SrAgP in P-6m2 by DFT (r2SCAN) => volume 23.6 Å³ per atom [measured: SrAgP (P63/mmc): volume 23.09 Å³/atom (diffraction)]
La1 Se2 Tl1 in #166 by hybrid DFT (HSE06) => lowest optical phonon at the zone centre (negative if imaginary) 38.87 cm⁻¹
Mg2CdHgTe4 in P3m1 by DD-r²SCANH => calculated band gap 1.44 eV
Hg2 Mg1 S4 Zn1 in #8 by SevenNet-l3i5 (machine-learned potential) => lowest optical phonon at the zone centre (negative if imaginary) 26.18 cm⁻¹
Ag2 Ge1 Mg1 Te4 in #121 by DFT (r2SCAN) => calculated band gap 0.34 eV
Co1 Zn1 in #221 by AM05 (remark: without LO-TO splitting) => top optical phonon 300 cm⁻¹
WAl5 in R32, +3.6% uniaxial strain along [1-100], other dimensions held by HISS (remark: without LO-TO splitting) => top optical phonon 406 cm⁻¹
Ba4 Ge1 P1 in #123 by MACE-MPA-0 (machine-learned potential) (remark: without LO-TO splitting) => top optical phonon 146 cm⁻¹
Cd2 Si1 Te4 in #121 by DFT (LDA) => volume 31.7 Å³ per atom
Mo1 Rh2 in #71 by WC => density of states within about 0.2 eV of the Fermi level 1.095 states/eV per atom, mean Fermi velocity 3.809 10⁵ m/s
Fr3HCl2 in P-3m1 by hybrid DFT (HSE06) => volume 42.9 Å³ per atom
Cd1 F6 In2 Mn1 in #225 by rev-vdW-DF2 (remark: not the ground state; doubtful: it includes the strain energy of another functional's geometry) => energy of formation -2.08 eV per atom